Task: estimate the rMS-RPBEl result for HfPdAgAl (F-43m).
Answer: calculated band gap 0.00 eV

Task: estimate the PET-MAD-S 1.6 (machine-learned potential) result for TaWGeSi3 (P4mm) (-1.6% biaxial strain in the (100) plane).
Answer: energy relative to the unstrained cell 9.178 meV/atom and mean in-plane stress, positive in tension -6.671 GPa

Q: What does HSE06 hybrid DFT give for CdHfN2 (R-3m) (on the lattice of MgHfN2)?
A: The calculated band gap is 3.03 eV.

Q: What does MS1 give for Rb2HfClBr5 (I4mm)?
A: The formation energy is -1.85 eV/atom.

Q: What does r2SCAN meta-GGA give for C49 titanium disilicide (Cmcm) (+1% biaxial strain in the (100) plane)?
A: The density of states within about 0.2 eV of the Fermi level is 0.249 states/eV per atom, the energy relative to the unstrained cell is 2.350 meV/atom and the mean in-plane stress, positive in tension is 2.617 GPa.

Q: What does DFT (PBEsol) give for PdGaO2 (R-3m)?
A: The resistivity times mean free path, ρλ (in the basal plane) is 16.59 10⁻¹⁶ Ω m², the resistivity times mean free path, ρλ (along c) is 299.7 10⁻¹⁶ Ω m², the Poisson's ratio (Hill average) is 0.320, the longitudinal speed of sound in a polycrystal is 6.131 km/s, the transverse speed of sound in a polycrystal is 3.156 km/s and the elastic Debye temperature is 470.1 K.

Task: estimate the r²SCAN+D3(BJ)-ATM result for Li2TiCl6 (R-3) (on the lattice of Li2HfCl6).
Answer: calculated smallest direct gap 2.473 eV

Task: estimate the DFT-LDA result for barium metastannate (Cmcm).
Answer: volume 14.0 Å³/atom
In the lab, BaSnO3 (Pm-3m) shows a volume of 13.87 Å³/atom (diffraction).

Task: estimate the SCAN+rVV10 result for TaNbMo4 (P-3m1).
Answer: density of states within about 0.2 eV of the Fermi level 0.446 states/eV per atom

Task: estimate the r2SCAN meta-GGA result for Mg2YSi2 (P4/mmm) (+0.8% biaxial strain in the (001) plane).
Answer: density of states within about 0.2 eV of the Fermi level 0.309 states/eV per atom, energy relative to the unstrained cell 1.397 meV/atom and mean in-plane stress, positive in tension 1.329 GPa

Q: What does HSE03 give for RbNbS2 (P-6m2)?
A: The calculated smallest direct gap is 1.409 eV.

Task: estimate the DFT-LDA result for Ba2CuAu (P63/mmc) (-1.5% uniaxial strain along [1-100]) (remark: doubtful: this method may have relaxed the cell to another structure than the given one).
Answer: density of states within about 0.2 eV of the Fermi level 0.532 states/eV per atom, energy relative to the unstrained cell -2.809 meV/atom and uniaxial stress, positive in tension 0.101 GPa

Q: What does SevenNet-0 (machine-learned potential) give for Ti3Mn2Pd (P4/mmm)?
A: The formation energy is -0.47 eV/atom.

Q: What does PET-MAD-S 1.6 (machine-learned potential) give for Ac4N2TeSeI2 (Cm)?
A: The shear modulus (Hill average) is 15.40 GPa, the Young's modulus (Hill average) is 39.92 GPa, the highest zone-centre vibration of the computed cell is 460.5 cm⁻¹, the energy of mixing from Ac2NSeI and Ac2NTeI in the C2/m structure is 8.034 meV/atom, the Poisson's ratio (Hill average) is 0.296 and the longitudinal speed of sound in a polycrystal is 2.747 km/s.

Task: estimate the MACE-MPA-0 (machine-learned potential) result for In5P2AsSb2 (R3m).
Answer: elastic constant C44 16.20 GPa, Poisson's ratio (Hill average) 0.327, Vickers hardness (empirical estimate) 2.919 GPa, longitudinal speed of sound in a polycrystal 3.827 km/s, transverse speed of sound in a polycrystal 1.939 km/s and elastic Debye temperature 206.4 K

Q: What does PET-OMat-S (machine-learned potential) give for CaPtSiGe2 (I4mm)?
A: The lowest optical phonon at the zone centre (negative if imaginary) is 95.55 cm⁻¹.

Q: What does HSE12 give for TiNbCN (P-3m1) (on the lattice of TiMoCN)?
A: The calculated band gap is 0.00 eV.

Q: What does AM05 give for WTiSi2 (P4mm)?
A: The formation energy is -0.47 eV/atom.

Task: estimate the BEEF-vdW result for Bi2N (I41/amd).
Answer: density of states within about 0.2 eV of the Fermi level 0.389 states/eV per atom

Q: What does DFT (PBEsol) give for LuScTe (P4/nmm)?
A: The bulk modulus is 76 GPa.

Q: What does r²SCAN+D3(BJ) give for HfSnPtS6 (P3m1)?
A: The hole mass (harmonic mean over directions) is 1.380 m_e.

Task: estimate the DFT (PBEsol) result for Fe2RuIn3 (P4/mmm).
Answer: elastic constant C13 124.2 GPa, elastic constant C33 205.0 GPa, elastic constant C44 71.21 GPa, largest spin moment on one atom 2.080 μB, Poisson's ratio (Hill average) 0.330 and longitudinal speed of sound in a polycrystal 4.355 km/s

Q: What does r2SCAN meta-GGA give for orthorhombic strontium zirconium trioxide (Pnma)?
A: The static dielectric constant is 35.5.
As measured, it has a static permittivity of 30 (ceramic, at 11 GHz).

Q: What does rVV10 give for Sc3AsS2Se4 (Cm) (+2.25% uniaxial strain along [010])?
A: The calculated smallest direct gap is 0.979 eV.